Simulation summary

Q: What does GGA-PBE give for PbBaF₄ (No. 166)?
A: The shear modulus (Hill average) is 22.45 GPa, the Young's modulus (Hill average) is 59.91 GPa, the elastic constant C11 is 89.01 GPa, the elastic constant C12 is 45.37 GPa and the elastic constant C13 is 45.71 GPa.

In experiments on In (I4/mmm), the density is 7.31 g/cm³ (A6, 298 K) and a = 3.253, c = 4.946 Å (tetragonal).
Task: estimate the GGA-PBEsol result for body-centered tetragonal In.
Answer: density 7.409 g/cm³, mean distance to the nearest neighbour 3.223 Å, lattice constant a 3.654 Å, lattice constant c 3.854 Å and mean distance from the In site to its 14 nearest neighbours 3.437 Å

Task: estimate the GGA-PBE result for AlInAsSb (No. 160) (-0.5% uniaxial strain along [0001]).
Answer: lowest optical phonon at the zone centre (negative if imaginary) 45.12 cm⁻¹

Q: What does AM05 give for SnTiPb₂O₆ (No. 123)?
A: The hole mass (harmonic mean over directions) is 0.474 m_e.

Q: What does r²SCAN give for GaTi₂SeS₂ (No. 5)?
A: The density of states within about 0.4 eV of the Fermi level is 0.576 states/eV per atom.

Q: What does PET-OMat-S (machine-learned potential) give for RhRu₃ (No. 25)?
A: The formation energy is 0.01 eV/atom.

Q: What does SevenNet-l3i5 (machine-learned potential) give for In₂TlP₃ (No. 156) (+4.5% uniaxial strain along [1-100])?
A: The volume is 27.6 Å³/atom.

Task: estimate the SevenNet-l3i5 (machine-learned potential) result for Ti₂WHfSi₄ (No. 6) (+3% biaxial strain in the (010) plane).
Answer: volume 15.6 Å³/atom

Task: estimate the GGA-PBEsol result for Ni₅Co₂ (No. 71).
Answer: longest distance from Ni to its first shell of neighbours 2.460 Å

Q: What does LDA give for a two-dimensional crystal of WNbS₄ (+2% biaxial strain in its plane)?
A: The density of states within about 0.2 eV of the Fermi level is 0.420 states/eV per atom.

Experimentally, unstrained SiC (4H, P63mc) has a band gap of 3.3 eV.
Task: estimate the GW (G0W0@PBE) result for 4H-SiC (+4.5% biaxial strain in the (0001) plane, other dimensions held).
Answer: theoretical band gap 2.72 eV

Task: estimate the LDA result for SnO (No. 225) (remark: doubtful: it includes the strain energy of another functional's geometry).
Answer: energy relative to the Cmce structure 337.0 meV/atom

Task: estimate the LDA result for Ni3TeP3Cl3 (R3).
Answer: volume 19.4 Å³/atom

Q: What does revPBE+D3(BJ)-ATM give for ScSbO₄ (No. 82) (remark: without LO-TO splitting)?
A: The highest zone-center phonon is 830 cm-1.

Task: estimate the SevenNet-l3i5 (machine-learned potential) result for Ta2Nb2CN3 (P-6m2) (-0.8% biaxial strain in the (0001) plane).
Answer: volume 11.1 Å³/atom

As measured, unstrained GeO2 (P42/mnm) has a = 4.396 Å (298 K, X-ray powder diffraction). As measured, unstrained GeO2 (tetragonal, P42/mnm) has a density of 6.239 g/cm³ (298 K).
Q: What does GGA-PBEsol give for rutile GeO₂ (-1.5% uniaxial strain along [001])?
A: The lattice constant a is 4.450 Å, the lattice constant c is 2.844 Å, the density is 6.170 g/cm³, the mean distance to the nearest neighbour is 1.873 Å, the shortest distance from O to its first shell of neighbours is 1.873 Å and the longest distance from O to its first shell of neighbours is 1.928 Å.